formula	space group	theory	modulus of rigidity (Hill average) [GPa]	VRH Young's modulus [GPa]	VRH Poisson's ratio	aggregate compressional wave velocity VP [km/s]	polycrystalline shear wave velocity [km/s]	experiment
Zr₃N₄	No. 12	DFT (PBEsol)	115.5	289.7	0.254	7.726	4.440	Zr3N4 (Pnma): Young's modulus = 171.5 GPa (film, mean of five paired hardness and modulus readings)